First-principles data

crystal	space group	system	measured	theory	cell volume per atom [Å³/atom]
Sr2HfTiO6	Pmm2	-	-	SevenNet-0 (machine-learned potential)	13.4
CoNi4Si10	I4/mmm	-	-	PBE	13.3
BaNiF4	Cmc21	-0.75% uniaxial strain along [100]	unstrained BaNiF4 (Cmc21): volume 14.59 Å³/atom (296 K, diffraction)	PET-OMat-S (machine-learned potential)	15.3
NaSbS3	R3c	-	-	PBEsol	22.4
Zr3Si3N8	R3	-3% (0001) biaxial strain	-	MACE-MPA-0 (machine-learned potential)	11.5
ZrRuNiSi2	I-4m2	-	-	SCAN	14.3
Sc2InGaN4	Pmm2	-	-	PET-OMAD-S (machine-learned potential)	11.1
SrMnS3	P63mc	-	-	MACE-MPA-0 (machine-learned potential)	20.8